Calculated properties

Na3VS3Se in No. 160
functional: hybrid DFT (HSE06)
calculated E_g (direct): 3.079 eV

Sr2AgAuO4 in No. 12, +0.5% biaxial strain parallel to (100)
functional: DD-RSH-CAM
calculated E_g (direct): 2.421 eV

copper aluminum telluride in No. 6, under an applied pressure of 1.5 GPa
functional: HSE06+D3
remark: doubtful
calculated E_g (direct): 1.350 eV
experiment: CuAlTe2 (I-42d) at ambient pressure: band gap = 2.06 eV

ScAlN2 in No. 115, +2% biaxial strain parallel to (110)
functional: DFT (PBEsol)
calculated E_g (direct): 2.918 eV

CoSb2-type iridium pernitride, -2.4% biaxial strain parallel to (010)
functional: DFT (PBEsol)
calculated E_g (direct): 1.163 eV

Ca2LaNbO6 in R3, -2% biaxial strain in the (0001) plane
functional: GAM
calculated E_g (direct): 3.692 eV

AlB2N3 in No. 156
functional: v2-sregTM
calculated E_g (direct): 4.389 eV

SbNTe in No. 14, +2% biaxial strain parallel to (001)
functional: GW (G0W0@r2SCAN)
calculated E_g (direct): 1.695 eV

SnZrF6 in No. 148
functional: HSE12s
calculated E_g (direct): 5.646 eV

gallium niobate in No. 216
functional: BLYP
calculated E_g (direct): 4.895 eV

Cs2AgBiBr6 in Fm-3m, +1.5% biaxial strain in the (001) plane
functional: M11
calculated E_g (direct): 7.846 eV
experiment: Cs2AgBiBr6 (Fm-3m): smallest direct gap = 2.5 eV (film, optical absorption)

MgInAlSe4 in No. 82
functional: hybrid DFT (HSE06)
calculated E_g (direct): 2.876 eV

Cd2SSe in Pmn21
functional: DFT (PBEsol)
calculated E_g (direct): 0.649 eV

CuPt-ordered InAlP2, under an applied pressure of 4 GPa
functional: DFT-LDA
calculated E_g (direct): 1.650 eV
experiment: Al0.5In0.5P (alloy, F-43m): smallest direct gap = 2.61 eV (film, 6e+17 carriers per cm³, p-type cladding layer in laser structure, photoreflectance)

Sb2SSeTe in P21/m
functional: revM06
calculated E_g (direct): 1.768 eV

Ag2Bi2S3Se in No. 5, in the unit cell of Ag2Tl2S3Se
functional: hybrid DFT (HSE06)
calculated E_g (direct): 1.207 eV

Sr2PtSe in No. 166
functional: DFT (PBEsol)
calculated E_g (direct): 1.248 eV

Pb3MgSe4 in No. 123
functional: hybrid DFT (HSE06)
calculated E_g (direct): 0.700 eV
harmonic mean of the directional hole effective masses: 0.121 m_0

thallium hexafluoroantimonate in No. 12
functional: DFT-LDA
calculated E_g (direct): 4.238 eV

CaSi2O5 in No. 15, in the unit cell of CaGe2O5
functional: DFT (r2SCAN)
calculated E_g (direct): 4.743 eV

Ba4SbCl5 in No. 71
functional: DD-PBE0
calculated E_g (direct): 2.741 eV

BaAg2SnS2Se2 in No. 5, +2% biaxial strain parallel to (001)
functional: WC
calculated E_g (direct): 0.810 eV

Mg3HgS4 in No. 215
functional: DD-r2SCANH
calculated E_g (direct): 3.553 eV

LiThNSe in No. 166, [11-20], [1-100] shear strain component = +2.25%
functional: hybrid DFT (HSE06)
calculated E_g (direct): 2.904 eV
E_strained − E_unstrained: 1.359 meV/atom
shear stress component: 1.021 GPa